Task: estimate the GFN1-xTB (tight binding) result for Ga2AlAs3 (Imm2).
Answer: mean atomic volume 23.2 A^3/atom

Task: estimate the PBEsol result for ordered Si0.5Ge0.5 (Pmma) (uniaxial [001] strain of -2.4%).
Answer: mean atomic volume 21.2 A^3/atom

Task: estimate the PBE result for Mg3ZnCd2S3Se3 (Cm) (uniaxial [010] strain of +3%).
Answer: mean atomic volume 25.5 A^3/atom

Q: What does r2SCAN+D3(BJ) give for H2SeO3 (P1) (at 4 GPa)?
A: The mean atomic volume is 9.3 A^3/atom.

Q: What does PET-OMat-S (machine-learned potential) give for FeCoNi2Si8 (P4mm)?
A: The mean atomic volume is 13.0 A^3/atom.

Task: estimate the MACE-MPA-0 (machine-learned potential) result for AlGaSbAs (Pmm2).
Answer: mean atomic volume 26.5 A^3/atom

Q: What does PBE give for ordered Hf0.5Ti0.5N (P4/nmm)?
A: The mean atomic volume is 10.8 A^3/atom.

Q: What does MEAM (force field) give for hexagonal close-packed titanium?
A: The mean atomic volume is 17.6 A^3/atom.
Measurements on Ti (P63/mmc) find a volume of 17.66 Å³/atom (diffraction).

Q: What does GFN1-xTB (tight binding) give for ordered Ga0.75Al0.25As (Amm2) (at a pressure of 1.5 GPa)?
A: The mean atomic volume is 22.8 A^3/atom.

Task: estimate the PBEsol result for VN (P63/mmc).
Answer: mean atomic volume 8.4 A^3/atom
Experimentally, VN (Fm-3m) has a volume of 8.82 Å³/atom (293 K, diffraction).

Q: What does vdW-DF2 give for AlCu (P-6m2) ((0001) plane strained biaxially by +0.8%)?
A: The mean atomic volume is 14.7 A^3/atom.
As measured, unstrained AlCu (C2/m) has a volume of 14.03 Å³/atom (diffraction).

Q: What does PBE give for HfZrSi2O8 (Pm)?
A: The mean atomic volume is 11.1 A^3/atom.